Simulation summary

According to PET-OMAD-S (machine-learned potential), In4AlSb5 (space group #44) (shear strain of +3.38% between the [100] and [001] directions) has an energy relative to the unstrained cell of 3.355 meV/atom and a shear stress of 0.943 GPa.

According to rev-vdW-DF2, CoAgTe4 (space group #10) (-0.75% (001) biaxial strain) has a longest distance from Co to its first shell of neighbours of 2.576 Å and a strain normal to the (001) plane of 0.604 %.

At the PBEsol level, RbKCd2F6 (space group #123) shows a calculated smallest direct gap of 4.539 eV.

At the PBE level, Nb2TiC3 (space group P-3m1) shows a density of states within about 0.2 eV of the Fermi level of 0.342 states/eV per atom.

According to GFN1-xTB (tight binding), Al3P2As (space group P3m1) (remark: without LO-TO splitting) has a highest zone-center phonon of 414 cm⁻¹.

At the PET-MAD-S 1.6 (machine-learned potential) level, KCaCO3F (space group #187) (-2% (0001) biaxial strain) shows a volume of 13.8 Å³ per atom. Experiment gives unstrained KCaCO3F (P-6m2) a volume of 14.34 Å³/atom (295 K, diffraction).

At the rSCAN level, MoN (space group F-43m) (remark: doubtful: it includes the strain energy of another functional's geometry) shows a formation energy of -0.17 eV per atom. In the lab, MoN (phase not stated) shows a formation enthalpy of -17 kcal/mol, or -0.369 eV/atom.

According to PET-OMat-S (machine-learned potential), ZnGa2Se4 (space group Fmm2) has an energy relative to the I-4 order of 6.414 meV/atom.

At the HSEsol level, MnTe (space group #194) (+2% strain along [11-20], no Poisson relaxation) (remark: not the ground state) shows a calculated band gap of 0.00 eV. When MnTe (P63/mmc) is measured, the band gap is 1.3 eV (roughly, an indirect gap, at liquid-helium temperature, on a bulk sample).

According to LAK, Ag5InBiO6 (space group P312) has a density of states within about 0.4 eV of the Fermi level of 0.154 states/eV per atom.

At the HSEsol level, double perovskite Ba2FeMoO6 (space group #225) shows a magnetic moment of 0.40 μB per atom. As measured, it has a saturation moment per atom of 0.39 μB (powder, 5 K, SQUID magnetometry at 5 T).

At the PBE level, GeSiO4 (space group #82) (-3% strain along [100], no Poisson relaxation) shows an energy relative to the unstrained cell of 3.696 meV/atom and a uniaxial stress, positive in tension of -2.074 GPa.

According to PBE, PtNi3GeSi3 (space group Pm) (-2.4% biaxial strain in the (001) plane) has a density of states within about 0.2 eV of the Fermi level of 0.345 states/eV per atom, an energy relative to the unstrained cell of 12.90 meV/atom and a mean in-plane stress, positive in tension of -6.576 GPa.

According to PBE, ZrTi3Si4 (space group #26) (Pmc21 ordering, 40% unlike pairs) (remark: doubtful: it includes the strain energy of another functional's geometry) has an energy relative to the P21/m order of -1.991 meV/atom.

At the PBE level, Pb4SSeTe2 (space group #10) (remark: doubtful) shows a hole mass (harmonic mean over directions) of 0.129 m_e.

At the revPBE level, NiCu2O4 (space group #88) shows a density of states within about 0.4 eV of the Fermi level of 0.530 states/eV per atom.

According to PBE, C5SnN8 (space group I-4) has a hole mass (harmonic mean over directions) of 1.701 m_e.

At the SevenNet-l3i5 (machine-learned potential) level, Sn2Si3Ge5 (space group #119) (uniaxially strained by -1.6% along [110]) shows an energy relative to the unstrained cell of 1.263 meV/atom and a uniaxial stress, positive in tension of -1.002 GPa.

According to LDA, WMo3S6Se2 (space group #6) has a calculated band gap of 0.79 eV.

At the PET-OMat-S (machine-learned potential) level, MgCdS2 (space group #160) (remark: without LO-TO splitting) shows a highest zone-center phonon of 322 cm⁻¹.

At the PET-OMat-S (machine-learned potential) level, InAl2NP2 (space group I-4m2) shows a shear modulus (Hill average) of 43.82 GPa, a Young's modulus (Hill average) of 113.4 GPa, an elastic constant C11 of 164.3 GPa, an elastic constant C12 of 52.78 GPa, an elastic constant C13 of 72.14 GPa and an elastic constant C33 of 109.7 GPa.

According to optB88-vdW, Ga3P2As (space group #119) has a calculated band gap of 0.93 eV.

At the PBEsol level, Ge5C3 (space group #8) ((001) in-plane biaxial strain of +3%, no out-of-plane cell relaxation) (remark: doubtful) shows an energy relative to the unstrained cell of 19.08 meV/atom.

According to PBEsol, alpha-quartz SiO2 (space group P3221) has a calculated smallest direct gap of 5.900 eV. In the lab, SiO2 (P42/mnm) shows an optical gap of 8.75 eV (single crystal, 290 K, optical absorption threshold).